{"formula": "Ba₂Ir₂Al₇Cd", "sg": "P2/m, monoclinic", "xc": "r2SCAN", "lattice constant a [Å]": 7.915, "lattice constant b [Å]": 4.139, "lattice constant c [Å]": 8.223, "density [g/cm³]": 5.936, "mean distance to the nearest neighbour [Å]": 2.687, "β of the conventional cell [°]": 94.12}
{"formula": "TiMoTaC₃", "sg": "P3m1, trigonal", "case": "pressurized to 12 GPa", "xc": "r2SCAN", "lattice constant a [Å]": 3.068, "lattice constant c [Å]": 7.503, "density [g/cm³]": 9.794, "mean distance to the nearest neighbour [Å]": 2.160, "shortest distance from Ti to its first shell of neighbours [Å]": 2.136, "longest distance from Ti to its first shell of neighbours [Å]": 2.171}
{"formula": "XeF₂", "sg": "I4/mmm, tetragonal", "case": "ε_[001] = +0.75%, uniaxial", "xc": "HSE06+D3", "lattice constant a [Å]": 4.388, "lattice constant c [Å]": 7.204, "density [g/cm³]": 4.053, "mean distance to the nearest neighbour [Å]": 1.995, "shortest distance from F to its first shell of neighbours [Å]": 1.995, "longest distance from F to its first shell of neighbours [Å]": 1.995, "measured": "unstrained XeF2 (I4/mmm): a = 4.219, c = 6.991 Å (single crystal, 100 K, single-crystal X-ray diffraction); unstrained XeF2 (tetragonal, I4/mmm): density = 4.32 g/cm³ (single crystal, from unit cell, X-ray and neutron diffraction)"}
{"formula": "Hf₃Ta₂N₅", "sg": "C2/m, monoclinic", "xc": "r2SCAN", "lattice constant a [Å]": 10.60, "lattice constant b [Å]": 3.155, "lattice constant c [Å]": 7.665, "density [g/cm³]": 14.37, "mean distance to the nearest neighbour [Å]": 2.207, "β of the conventional cell [°]": 119.2}
{"formula": "NbMnRuGa", "sg": "F4̄3m, cubic", "xc": "PBEsol", "lattice constant a [Å]": 6.035, "density [g/cm³]": 9.627, "mean distance to the nearest neighbour [Å]": 2.613, "shortest distance from Nb to its first shell of neighbours [Å]": 2.613, "longest distance from Nb to its first shell of neighbours [Å]": 2.613}
{"formula": "HfTaNb₄B₈", "sg": "C2/m, monoclinic", "case": "biaxial ε_∥ = +0.75%, (001) plane", "xc": "r2SCAN", "lattice constant a [Å]": 4.616, "lattice constant b [Å]": 14.22, "lattice constant c [Å]": 4.569, "density [g/cm³]": 9.069, "mean distance to the nearest neighbour [Å]": 2.088, "shortest distance from Ta to its first shell of neighbours [Å]": 2.461}
{"formula": "Nb₆MoRu", "sg": "Pmmm, orthorhombic", "xc": "r2SCAN", "lattice constant a [Å]": 3.239, "lattice constant b [Å]": 6.451, "lattice constant c [Å]": 6.527, "density [g/cm³]": 9.188, "mean distance to the nearest neighbour [Å]": 2.793}
{"formula": "Nb₆GaGe", "sg": "Pm3̄, cubic", "xc": "r2SCAN", "lattice constant a [Å]": 5.152, "density [g/cm³]": 8.497, "mean distance to the nearest neighbour [Å]": 2.624}